First-principles data

* RbTl₂Bi in Fm3̄m: PW91 density of states within about 0.2 eV of the Fermi level 0.182 states/eV per atom, mean Fermi velocity 5.660 10⁵ m/s
* CrZrCN in R3m, on the lattice of CrTiCN: DFT-PBE density of states within about 0.2 eV of the Fermi level 0.683 states/eV per atom, mean Fermi velocity 2.644 10⁵ m/s, spin polarisation near the Fermi level 48.42 %, largest spin moment on one atom 1.710 μB, Drude plasma energy (mean over directions) 4.630 eV, Drude plasma energy (in the basal plane) 4.343 eV
* PdPtGe in Amm2, +3.6% shear strain between [010] and [001]: PW91 density of states within about 0.2 eV of the Fermi level 0.235 states/eV per atom
* NbSnS3Se in P3m1: DFT-PBE density of states within about 0.2 eV of the Fermi level 0.375 states/eV per atom
* Fe₂CoPt₃Ni₂ in Pmm2, +2.25% shear strain between [001] and [010]: DFT-PBE density of states within about 0.2 eV of the Fermi level 0.663 states/eV per atom, spin polarisation near the Fermi level -49.51 %, largest spin moment on one atom 3.058 μB, energy relative to the unstrained cell 2.347 meV/atom, shear stress 2.548 GPa
* Ru₅Pt₃Ag₂ in Cmmm, +1.5% uniaxial strain along [100]: DFT-PBE density of states within about 0.2 eV of the Fermi level 1.460 states/eV per atom, spin polarisation near the Fermi level -0.09 %, largest spin moment on one atom 0.372 μB, energy relative to the unstrained cell 2.257 meV/atom, uniaxial stress, positive in tension 3.234 GPa
* RuCoNiGe₆ in P3m1, on the lattice of RuCoNiSi6: DFT-PBE density of states within about 0.2 eV of the Fermi level 0.339 states/eV per atom
* ordered TaSi₀.₅Ge₀.₅ in Pmmm, at 3 GPa: DFT-PBE density of states within about 0.2 eV of the Fermi level 0.422 states/eV per atom, mean Fermi velocity 7.849 10⁵ m/s
* MoGe in P2₁3: DFT (LDA) density of states within about 0.2 eV of the Fermi level 0.759 states/eV per atom
* RbCu₄S₃ in P4/mmm, +5.4% shear strain between [110] and [001]: PBE+D3 density of states within about 0.2 eV of the Fermi level 0.476 states/eV per atom, energy relative to the unstrained cell 3.772 meV/atom, shear stress 1.147 GPa
* GeSi₂C₂ in R3m, at 6 GPa: rev-vdW-DF2 density of states within about 0.2 eV of the Fermi level 0.205 states/eV per atom
* La₂NiO₄ in I4/mmm: DFT (LDA) density of states within about 0.2 eV of the Fermi level 0.276 states/eV per atom, spin polarisation near the Fermi level -48.90 %, largest spin moment on one atom 0.315 μB; vs experiment: La2NiO4 (P42/ncm): ordered moment = 1.7 μB (for Ni, roughly)
* HfWZr₂Si₄ in Pm, -2% uniaxial strain along [010]: DFT-PBE density of states within about 0.2 eV of the Fermi level 0.436 states/eV per atom
* TiPtSSe₃ in P3m1: rev-vdW-DF2 density of states within about 0.2 eV of the Fermi level 0.266 states/eV per atom
* Ru₂Co₃Ni₃ in P4mm: DFT-PBE density of states within about 0.2 eV of the Fermi level 1.507 states/eV per atom, spin polarisation near the Fermi level -7.28 %, largest spin moment on one atom 1.530 μB
* BiTiO₃ in Pm3̄m: DFT-r2SCAN density of states within about 0.2 eV of the Fermi level 0.463 states/eV per atom
* PbSi7 in Pm, on the lattice of GeSi7: WC density of states within about 0.2 eV of the Fermi level 0.092 states/eV per atom
* IrRhNiAl₃ in P4mm: DFT-PBEsol density of states within about 0.2 eV of the Fermi level 0.422 states/eV per atom, Drude plasma energy (mean over directions) 4.787 eV, Drude plasma energy (in the basal plane) 4.898 eV, resistivity times mean free path, ρλ (mean over directions) 12.55 10⁻¹⁶ Ω m², resistivity times mean free path, ρλ (in the basal plane) 13.77 10⁻¹⁶ Ω m², resistivity times mean free path, ρλ (along c) 10.65 10⁻¹⁶ Ω m²
* ordered Ta₀.₅Nb₀.₅SSe, 2D slab: DFT-PBE (remark: doubtful) density of states within about 0.2 eV of the Fermi level 0.530 states/eV per atom
* CrNbS₄ in P6̄m2: DFT-PBEsol (remark: doubtful) density of states within about 0.2 eV of the Fermi level 0.484 states/eV per atom
* AgAu2Sn in F-43m: DFT-PBEsol (remark: doubtful) density of states within about 0.2 eV of the Fermi level 0.266 states/eV per atom
* Co₂Si in P6₃/mmc, at 16 GPa: AM05 density of states within about 0.2 eV of the Fermi level 0.825 states/eV per atom
* ordered Hf₀.₅Ti₀.₅Ge in Pmma, +1.5% biaxial strain in the (001) plane: DFT-PBE density of states within about 0.2 eV of the Fermi level 0.520 states/eV per atom, energy relative to the unstrained cell 5.651 meV/atom, mean in-plane stress, positive in tension 3.284 GPa
* TaWCN in Pmm2, +1.5% uniaxial strain along [001]: DFT-PBE density of states within about 0.2 eV of the Fermi level 0.096 states/eV per atom, energy relative to the unstrained cell 4.171 meV/atom, uniaxial stress, positive in tension 8.257 GPa